First-principles data

Within LDA, Al3P2As (I-4m2) (in the Ga3P2As lattice) is found to have a bulk modulus K of 93 GPa.
Sn2SiGeO8 (Cmmm) was studied in rigid-ion Morse (force field), where its bulk modulus K equals 254 GPa.
WHf3O8 (Amm2) was studied in PET-OMat-S (machine-learned potential), where its bulk modulus K equals 180 GPa.
InAl3O6 (R3) was studied in GGA-PBE, where its bulk modulus K equals 200 GPa.
As measured, CdSe (wurtzite, P63mc) has a bulk modulus of 53 GPa. Within LDA, zinc-blende CdSe (F-43m) is found to have a bulk modulus K of 59 GPa.
Ga4InSb5 (I-4) was studied in MACE-MPA-0 (machine-learned potential), where its bulk modulus K equals 47 GPa.
Within GGA-PBEsol, Li4Ag3NaS4 (P-43m) is found to have a bulk modulus K of 54 GPa.
ZrMo3N4 (Cmmm) was studied in PET-OMat-S (machine-learned potential), where its bulk modulus K equals 290 GPa.
Within PET-MAD-S 1.6 (machine-learned potential), Al2Nb3Ti3C4 (P3m1) is found to have a bulk modulus K of 180 GPa.
Within MACE-MPA-0 (machine-learned potential), Mo2W3HfN6 (P-3m1) is found to have a bulk modulus K of 381 GPa.
Within MACE-MPA-0 (machine-learned potential), Cu2Na (Fd-3m) (in the NaAg2 lattice) is found to have a bulk modulus K of 10 GPa.
In the lab, Nb (Im-3m) shows a bulk modulus of 170.3 GPa (bcc, polycrystal, 298 K). Within PET-MAD-S 1.6 (machine-learned potential), bcc niobium is found to have a bulk modulus K of 107 GPa.
ZrSrB4C4 (P4/m) was studied in PET-OMAD-S (machine-learned potential), where its bulk modulus K equals 176 GPa.
Within PET-MAD-S 1.6 (machine-learned potential), Bi3Sn2In3Au7 (P3m1) is found to have a bulk modulus K of 64 GPa.
Within RPBE, BiNiRe (F-43m) is found to have a bulk modulus K of 115 GPa.
InAl3Sb2As2 (C2) was studied in PET-OMAD-S+D3(BJ) (machine-learned potential), where its bulk modulus K equals 59 GPa.
Within PET-OMat-S+D3(BJ) (machine-learned potential), WZrLi2O6 (R3) is found to have a bulk modulus K of 123 GPa.
Ta2LiAgS6 (Cmmm) was studied in MACE-MPA-0 (machine-learned potential), where its bulk modulus K equals 79 GPa.
Within PET-OMat-S (machine-learned potential), RuNi (P4/mmm) (in the NiFe lattice) is found to have a bulk modulus K of 405 GPa.
Within PET-OMat-S (machine-learned potential), Ni2VRuSi8 (P4/mmm) is found to have a bulk modulus K of 146 GPa.
In the lab, SnS2 (P-3m1) shows a bulk modulus of 29 GPa (berndtite, single crystal, isothermal, linear P-V fit to 5 GPa, static compression). 2H-tin disulfide was studied in LDA, where its bulk modulus K equals 42 GPa.
SiNbCN (P4/mmm) was studied in MACE-MPA-0 (machine-learned potential), where its bulk modulus K equals 242 GPa.
Within GGA-PBE, B3P2Sb (Imm2) is found to have a bulk modulus K of 137 GPa.
GaInCu2O4 (P-3m1) was studied in GGA-PBEsol, where its bulk modulus K equals 148 GPa.
RbCs2Cl3 (I4/mmm) was studied in GGA-PBE, where its bulk modulus K equals 13 GPa.
Cs3Sr (Pm-3m) (on the lattice of Rb3Sr) was studied in GGA-PBEsol, where its bulk modulus K equals 5 GPa.
Cd4SeS3 (P-43m) was studied in PET-OMat-S (machine-learned potential), where its bulk modulus K equals 50 GPa.
TiZrSr2O6 (P4/mbm) was studied in rigid-ion Morse (force field), where its bulk modulus K equals 164 GPa.
Within PET-OMat-S (machine-learned potential), PtRuWTi (P4mm) is found to have a bulk modulus K of 208 GPa.
Lu3AsSe3 (R3m) was studied in PET-OMat-S (machine-learned potential), where its bulk modulus K equals 50 GPa.
Within MACE-MPA-0 (machine-learned potential), double perovskite InAgCs2F6 is found to have a bulk modulus K of 35 GPa.
In experiments on HfO2 (P21/c), the bulk modulus is 195 GPa (X-ray diffraction under pressure). Within GGA-PBEsol, m-hafnium oxide is found to have a bulk modulus K of 203 GPa.